DFT results

Compound & Space group & Case & Method & Result & lab value \\
\hline
W2Be3Si & R-3m & (11-20)-oriented surface & r2SCAN & workfunction 4.80 eV & - \\
BeMoO4 & I-4 & - & r²SCAN+rVV10 & atomic volume 16.9 Å³/atom & - \\
MgSe & Cmcm & - & r²SCAN+U, scaled to measurement & r²SCAN+U emission energy E_em of Mn²⁺ 1.74 eV & - \\
Ac3SiN4F & I4/mcm & - & r2SCAN & atomic volume 15.8 Å³/atom & - \\
Mn7SiSb2 & I4mm & - & r2SCAN & calculated band gap 0.00 eV & - \\
Y9Bi5O5 & P4/n & - & r²SCAN+rVV10 & atomic volume 23.1 Å³/atom & - \\
Ti4MoB2HTe & I4/mcm & face: (0 0 1) & r2SCAN & A({001})/A_total from the Wulff construction 41 % & - \\
rock salt CeN & - & no spin & r2SCAN & atomic volume 16.0 Å³/atom & CeN (Fm-3m): volume 15.73 Å³/atom (diffraction) \\
Sr2Ga2O5 & Ima2 & - & r2SCAN & atomic volume 13.2 Å³/atom & - \\
CrVO4-type InPO4 & - & start: r²SCAN & G₀W₀@r²SCAN & smallest direct energy gap from single-shot GW with r²SCAN orbitals and eigenvalues 5.94 eV; E_g,dir − E_g (G0W0 on r2SCAN) 0.29 eV & - \\
NbCoAl & P4122 & - & r2SCAN & bulk modulus K 174 GPa & - \\
Cr17FeSi36 & P4/mmm & compare: mixture & RPBE & volume calculated with the RPBE functional 12.11 Å³/atom; energy of formation E_f at the RPBE level -0.315 eV per atom; highest RPBE on-site magnetic moment 1.01 Bohr magnetons & - \\
Cu5GaSi2Se8 & P1 & - & r²SCANh & enthalpy of formation -0.43 eV per atom & - \\
Tl3LaO3 & C2/m & - & r²SCAN+rVV10 & atomic volume 22.0 Å³/atom & - \\
Co5Si & P4/mmm & - & r2SCAN & atomic volume 10.7 Å³/atom & - \\
BaNbSbO6 & P312 & - & HSE06 & calculated band gap 4.12 eV & - \\